MoWSTe3 [P3m1], -1% (0001) biaxial strain by rev-vdW-DF2 -> lowest optical phonon at the zone centre (negative if imaginary) 26.88 cm⁻¹
rhombohedral Bi2Se3 [R-3m] by r²SCAN+rVV10 -> calculated band gap 0.59 eV; vs expt.: band gap = 0.27 eV (tetradymite, 298 K)
Pb2HfTiO6 [P4mm], +2% biaxial strain in the (001) plane, other dimensions held by PBEsol (remark: doubtful) -> electron effective mass 0.33 electron masses
HfTi2PbO6 [P4/mmm] by WC -> density of states within about 0.2 eV of the Fermi level 0.291 states/eV per atom
ordered In0.5Ga0.5As [P3m1] by MACE-MPA-0+D3(BJ) (machine-learned potential) -> volume 25.9 Å³ per atom
C49 TiSi2 [Cmcm] by PBE (remark: doubtful: it includes the strain energy of another functional's geometry) -> formation energy -0.55 eV per atom; vs expt.: TiSi2 (Fddd): formation enthalpy = -170 kJ/mol (give or take 0.029, by high-temperature calorimetry)
SrCd2As2 [P-3m1] by LDA -> volume 24.3 Å³ per atom
TiHfN [Cmmm], -1% strain applied along the [100] axis by SCAN -> density of states within about 0.2 eV of the Fermi level 0.435 states/eV per atom
B1 ScN by PBEsol (remark: without LO-TO splitting) -> highest zone-center phonon 305 cm⁻¹; vs expt.: ScN (Fm-3m): highest zone-centre phonon = 340.7 cm⁻¹ (film, spectroscopic ellipsometry)
Ba3SrMo4O16 [P1], +1.5% biaxial strain in the (010) plane, other dimensions held by r2SCAN -> energy relative to the unstrained cell 3.386 meV/atom, mean in-plane stress, positive in tension 2.132 GPa
V2Al5 [P4/mbm], +1% biaxial strain in the (001) plane by PBE -> calculated band gap 0.00 eV
Pb2ZnF6 [I4/mmm], at 5 GPa by rVV10 -> volume 13.4 Å³ per atom